Compound & Symmetry & experiment & Theory & Computed energy gap [eV] \\
\hline
orthorhombic Ba$_{2}$Ge$_{2}$Te$_{5}$ & Pna2$_{1}$ & - & DFT-HSE06 & 1.35 \\
tetragonal Ba$_{8}$HfTi$_{7}$O$_{24}$ & I4mm & - & DFT-HSE06 & 3.39 \\
orthorhombic SiAs$_{2}$ & Pnma & - & r²SCAN+D4 & 1.45 \\
orthorhombic Rb$_{2}$TeS & Pnma & - & DFT-HSE06 & 2.68 \\
hexagonal Ti$_{4}$PbC$_{3}$ & P6$_{3}$/mmc & - & DFT-r2SCAN & 0.00 \\
zinc-blende CdTe & F-43m & band gap = 1.5 eV (zinc blende) & HSE06+D3 & 1.69 \\
monoclinic Mg$_{2}$ZnTe$_{3}$ & Cc & - & G0W0 with spin-orbit coupling & 3.21 \\
monoclinic Ca$_{4}$SiN$_{4}$ & P2$_{1}$/c & - & DFT-HSE06 & 2.46 \\
trigonal AgVTeO$_{6}$ & P$\bar{3}$1c & - & r²SCAN+U & 0.22 \\
triclinic BaGa$_{2}$GeS$_{6}$ & P1 & BaGa2GeS6 (trigonal, R3): band gap = 3.26 eV & DFT-HSE06 & 3.90 \\
brownmillerite Sr$_{2}$In$_{2}$O$_{5}$ & Ima2 & - & DFT-HSE06 & 2.32 \\
monoclinic CuPO$_{3}$F & P2$_{1}$/c & - & r²SCAN+U & 2.62 \\
rhombohedral Y$_{6}$PoO$_{12}$ & R$\bar{3}$ & - & DD-r²SCANH with spin-orbit coupling & 3.74 \\
NiWO4 & P21/c & NiWO4 (wolframite, P2/c): band gap = 2.97 eV & DFT-HSE06 & 1.73 \\
tetragonal Cu$_{2}$InBSe$_{4}$ & I$\bar{4}$ & - & DFT-HSE06 & 1.77 \\
Na2O2 & P-62m & - & r²SCAN0 & 5.21 \\
hexagonal CrN$_{2}$ & P6$_{3}$/mmc & - & HSE06 with spin-orbit coupling & 0.66 \\
tetragonal Ga$_{4}$GeSb$_{2}$Se & I$\bar{4}$2m & - & DFT-HSE06 & 0.71 \\
rhombohedral LaGaTe$_{2}$ & R$\bar{3}$m & - & DFT-r2SCAN & 0.78 \\
orthorhombic LiCoSbO$_{4}$ & Imma & - & DFT-HSE06 & 2.90 \\
monoclinic Zn$_{2}$Sn$_{2}$SbP$_{3}$ & C2 & - & DFT-HSE06 & 1.06 \\
orthorhombic Sn$_{4}$Se$_{3}$S & Pmn2$_{1}$ & Sn4Se3S (alloy, Pnma): band gap = 0.99 eV (77 K) & DFT-HSE06 & 0.59 \\
orthorhombic PbHfS$_{3}$ & Pnma & - & HSE06+D3 & 1.80 \\
monoclinic MnB$_{4}$ & P2$_{1}$/c & - & revTPSS & 0.00 \\